| compound | symmetry | system | functional | remark | result | observed |
|---|---|---|---|---|---|---|
| TiZrNTe2 | R3m | nanosheet, 1 layer | optB88-vdW | - | density of states within about 0.2 eV of the Fermi energy 0.406 states/eV per atom | - |
| Sc2GaAlN4 | P3m1 | (11-20) face, 6.6 Å film | GGA-PBE | - | ionization potential 4.31 eV | - |
| Fe5Co2 | Fmmm | - | r²SCAN | doubtful: it includes the strain energy of another functional's geometry | formation energy from the elements -0.09 eV/atom | - |
| Al4PAs3 | Amm2 | - | GGA-PBEsol | - | computed largest gap near EF 1.192 eV; computed highest occupied to lowest unoccupied eigenvalue gap 1.192 eV | - |
| HfO2 | P42/nmc | (100) surface, 14.4 Å film | HSE06@PBE | - | computed direct band gap 5.548 eV | bulk HfO2 (monoclinic, P21/c): smallest direct gap 5.61 eV (powder, 300 K, diffuse reflectance) |
| Ta3Al5 | P4/mmm | Si substituting for Al (next to 8 Al and 4 Ta), 5% Si | GGA-PBE | - | density of states within about 0.4 eV of the Fermi energy 0.449 states/eV per atom | - |
| LiPbOI | C2/m | (0 1 0) face, 4.1 Å film | GGA-PBE | - | ionization potential 5.27 eV | - |
| AgCuIn4 | I422 | (1 0 0) face, 13.5 Å film | GGA-PBEsol | - | vacuum work function 4.09 eV | - |
| W3MoTe7Se | Pm | - | PBE+D3(BJ) | - | density of states within about 0.4 eV of the Fermi energy 0.310 states/eV per atom | - |
| BiGaO3 | C2/m | - | GGA-PBE | - | shortest interatomic distance 1.935 Å | - |
| ordered Al0.75Ga0.25P | P-43m | - | PBEsol+D3(BJ) | - | volume per atom 20.1 Å³ per atom | - |
| NiSi | - | (001)-oriented film, about 8 Å thick, with Al for the outermost Si | revPBE | doubtful | density of states within about 0.2 eV of the Fermi energy 0.355 states/eV per atom | - |
| Ge2SnSiO8 | P1 | V_O^0 defect (site 2 of 8), 36-atom cell | GGA-PBEsol | - | average outward displacement of the defect's nearest neighbors -0.254 Å; maximum host-atom displacement 0.686 Å | - |
| triclinic Sb4As3Br3 | P-1 | neutral antisite Br on the As sublattice (3-fold site), 40-atom simulation cell, with respect to the elemental phases | PBE+D3(BJ) | - | formation enthalpy -0.36 eV | - |
| Pt2GeSi | Pmc21 | (010) surface, 18.3 Å film | GGA-PBEsol | - | vacuum work function 4.63 eV | - |
| InAlPAs | R3m | - | GGA-PBEsol | - | computed largest gap near EF 1.166 eV; computed highest occupied to lowest unoccupied eigenvalue gap 1.166 eV | - |
| ordered Si2.5Ge1.5C | Imm2 | - | GGA-PBEsol | - | volume per atom 16.0 Å³ per atom | - |
| TiVGeSi3 | C2 | (1 0 0) face, 4.2 Å film | WC | - | vacuum work function 4.40 eV | - |
| ordered Cd0.5Zn0.5O | P3m1 | In_Zn defect, 1 in 9 | GGA-PBEsol | - | lattice parameter along the a axis 3.392 Å; length of lattice vector c 5.650 Å; average distance from the dopant site to its 4 nearest neighbors 2.100 Å; volume change per atom 1.958 % | - |
| Sr2PbO4-type Cd2SnO4 | - | Cu_Cd defect, 1 in 8 | GGA-PBEsol | doubtful | net spin magnetic moment per cell 0.000 μB; largest local spin magnetic moment μ_spin 0.000 μB | - |
| Cu2O | Pn-3m | (1 1 1) face, 4.9 Å film | AM05 | - | EA 4.46 eV | Cu2O (cuprite, Pn-3m): electron affinity 3.3 eV (approximate) |
| Mg2Zn2S3Se | P3m1 | - | r²SCAN | - | formation energy from the elements -1.28 eV/atom | - |
| half-Heusler ScAuSn | F-43m | Hf substituting for Sc, 1 in 8 | GGA-PBE | - | lattice parameter along the a axis 6.510 Å; average distance from the dopant site to its 4 nearest neighbors 2.797 Å; volume change per atom -0.082 % | - |
| MnFe2Pd3Ni6 | Pm | - | GGA-PBEsol | - | average bond length from Fe to its 12 closest atoms 2.550 Å | - |